DFT results

Within r2SCAN meta-GGA, La3Ga3Cr2O12 in Ia-3d is found to have a volume of 12.7 Å³/atom.
Within r2SCAN meta-GGA, Sn2Cu2Pt8Y5Lu5Sb8 in I-4, no. 82 is found to have a volume of 23.1 Å³/atom.
Na7SBr2 in P4/mmm, no. 123 was studied in r²SCAN+rVV10, where its volume equals 34.0 Å³/atom.
Within HSE06 hybrid DFT, rutile hafnium dioxide is found to have a volume of 12.6 Å³/atom. In the lab, HfO2 (P21/c) shows a volume of 11.53 Å³/atom (diffraction).
Within vdW-DF3-opt2, Li2Na4GeSbS2 in P42/mcm, no. 132 is found to have a volume of 20.8 Å³/atom.
Within r²SCAN+rVV10, TlBi in P-6m2 is found to have a volume of 31.4 Å³/atom.
Al3CuCo in P3m1, no. 156 was studied in r2SCAN meta-GGA, where its volume equals 13.9 Å³/atom.
Within r2SCAN meta-GGA, AlSbO4 (aluminum antimonate) in I41md, no. 109 is found to have a volume of 10.2 Å³/atom.
Within r2SCAN meta-GGA, GdBiCr2O6 in Pmc21 is found to have a volume of 11.4 Å³/atom.
Within DFT (PBEsol), Ta3Zr8SbO26 in Pnc2, no. 30 is found to have a volume of 10.7 Å³/atom.
WSi2 (tungsten disilicide) in Cccm, no. 66 was studied in r2SCAN meta-GGA, where its volume equals 13.4 Å³/atom. Experiment gives WSi2 (I4/mmm) a volume of 13.48 Å³/atom (diffraction).
Bi2Ba3 in Pnma, no. 62 was studied in r²SCAN+rVV10, where its volume equals 45.4 Å³/atom.
WTiCu6Te8 in F-43m, no. 216 was studied in HSE06 hybrid DFT, where its volume equals 26.9 Å³/atom.
PtSbAs in P213 was studied in r²SCANh, where its volume equals 20.2 Å³/atom.
AlNb6Ta in R-3m, no. 166 was studied in r2SCAN meta-GGA, where its volume equals 17.8 Å³/atom.
Within r2SCAN meta-GGA, Hf5Al6C9 in P-3m1 is found to have a volume of 11.8 Å³/atom.
GaPd2 in Pnma, no. 62 was studied in r2SCAN meta-GGA, where its volume equals 14.6 Å³/atom. When it is measured, the volume is 14.43 Å³/atom (295 K, diffraction).
Within r2SCAN meta-GGA, Cu2ZrSc in Fm-3m, no. 225 is found to have a volume of 17.1 Å³/atom.
Within r²SCAN+rVV10, NOF in Pnma is found to have a volume of 13.2 Å³/atom.
Within r2SCAN meta-GGA, Sc3Tl3Te2Se4 in C2/m, no. 12 is found to have a volume of 28.1 Å³/atom.
Within r²SCAN+rVV10, InBa2O in Cmcm, no. 63 is found to have a volume of 28.7 Å³/atom.
FeBaN3 in Cmcm, no. 63 was studied in r2SCAN meta-GGA, where its volume equals 15.2 Å³/atom.
Within r²SCAN+rVV10, Hg2PbTe4 in I-4, no. 82 is found to have a volume of 35.1 Å³/atom.
BiMg4CaSrSb3 in P3m1, no. 156 was studied in r2SCAN meta-GGA, where its volume equals 29.8 Å³/atom.